Within PET-OMat-S (machine-learned potential), orthorhombic Sn₃SiO₈ (space group No. 47) (under biaxial strain of +2% in the (010) plane, other dimensions fixed) is found to have an E_strain of 13.49 meV per atom and a direction-averaged in-plane stress σip (positive for tension) of 8.910 GPa. hexagonal TiMoGe (space group No. 189) was studied in PET-OMat-S (machine-learned potential), where its frequency of the lowest Γ-point optical mode (negative values denote imaginary frequencies) equals 110.4 cm^-1. Within PBEsol, orthorhombic GaAlNP (space group No. 25) (+1.5% uniaxial deformation along [100], cell otherwise fixed) is found to have an E_strain of 2.462 meV per atom and a tension-positive uniaxial stress of 3.589 GPa. Within PBEsol, orthorhombic SrSc₂HfO₆ (space group No. 44) is found to have a theoretical band gap of 3.9 eV. tetragonal YGaN₂ (space group No. 115) was studied in PBE, where its ρ equals 5.182 g/cm³, its mean nearest-neighbor separation equals 2.091 Å, its lattice constant a equals 3.500 Å, its cell parameter along the c axis equals 4.883 Å and its mean Y-site bond distance (CN = 4) equals 2.232 Å. Within PBEsol, rhombohedral ZrSiC₂ (space group No. 160) (+1.6% uniaxial deformation along [0001], cell otherwise fixed) is found to have a frequency of the lowest Γ-point optical mode (negative values denote imaginary frequencies) of 130.4 cm^-1. trigonal Ge₂As₂Te₅ (space group No. 164) (P3̄m1 ordered phase, 0% dissimilar pairs) was studied in PBEsol, where its mean density of states in a window of roughly ±0.4 eV centred on EF equals 0.409 states/eV per atom. In the lab, AuTi3 (Pm-3m) shows a volume of 17.83 Å³/atom (diffraction). Within r²SCAN, alpha-AuTi3 (space group Pm-3m) is found to have an atomic volume of 17 Å3/atom. rhombohedral CuHP₂O₆ (space group No. 155) was studied in MACE-MPA-0 (machine-learned potential), where its frequency of the lowest Γ-point optical mode (negative values denote imaginary frequencies) equals -1042 cm^-1. Within PBEsol, orthorhombic NaOH (space group No. 57) is found to have an electron effective mass of 0.43 m_e. rhombohedral YFeO₃ (space group No. 161) was studied in PBE (remark: doubtful), where its electron effective mass equals 8.52 m_e. Within revPBE, MgCdSSe (space group Pmm2) is found to have a formation enthalpy of -1.0 eV/atom.